DFT results

BaSr3Mg2As2P2 (Cm)
functional: r2SCAN+D3(BJ)
m_e*: 0.43 m₀

orthorhombic CaO3 (Aea2, #41)
functional: DFT-r2SCAN
V/N: 12.1 Å^3/atom

trigonal AgSnGaF6 (P3, #143), (0001) biaxial strain, ε_∥ = +3%, ε_⊥ = 0
functional: DFT-HSE06
calculated minimum vertical band gap: 5.152 eV

rhombohedral Ta5W2 (R-3m, #166)
functional: vdW-DF2
V/N: 18.6 Å^3/atom

rhombohedral WB2 (R-3m, #166)
functional: BEEF-vdW
calculated VBM–CBM gap: 0.00 eV
experimental value: WB2 (P63/mmc): band gap = 0 eV (metallic, no gap)

tetragonal CsRbCa2Sb2 (P4mm, #99)
functional: WC
remark: doubtful
hole effective mass (harmonic mean over directions): 2.775 m₀

Pd4Au4Ge (I4/mmm)
functional: PET-OMat-S (machine-learned potential)
E_f: -0.14 eV atom⁻¹

tetragonal AlSnS2 (I4/mcm, #140)
functional: DFT (LDA)
DOS near E_F (about ±0.4 eV): 0.304 states/eV per atom

rhombohedral Mg2Cd3S4Te (R3m, #160)
functional: DFT-PBEsol
remark: without LO-TO splitting
highest Γ-point phonon frequency: 372 1/cm

F (R-3m), at 4 GPa
functional: rVV10
remark: without LO-TO splitting
highest Γ-point phonon frequency: 891 1/cm

trigonal Tl3ClBr2 (P-3m1, #164)
functional: DFT-r2SCAN
V/N: 35.9 Å^3/atom

SrSb2Sc2O7 (R32)
functional: MACE-MPA-0 (machine-learned potential)
isotropic shear modulus μ (Hill approximation): 12.31 GPa
Young's modulus (Voigt–Reuss–Hill average): 33.29 GPa
elastic tensor component C11: 80.79 GPa
elastic tensor component C12: 51.18 GPa
elastic tensor component C13: 21.02 GPa
elastic tensor component C33: 35.83 GPa

rhombohedral AuMnS2 (R-3m, #166)
functional: DFT-r2SCAN
remark: doubtful: it relaxed to a cell whose proportions differ from the given one's by over 8%
E_f: -0.64 eV atom⁻¹

monoclinic In3GaSe3S (Cm, #8), external pressure of 4 GPa
functional: mTASK
calculated minimum vertical band gap: 1.801 eV

B2 RuHf (Pm-3m, #221)
functional: DFT (LDA)
V/N: 16.1 Å^3/atom
experimental value: volume = 16.77 Å³/atom (diffraction)

monoclinic Mg5CdSe6 (Cm, #8)
functional: DFT-PBEsol
E_f: -1.11 eV atom⁻¹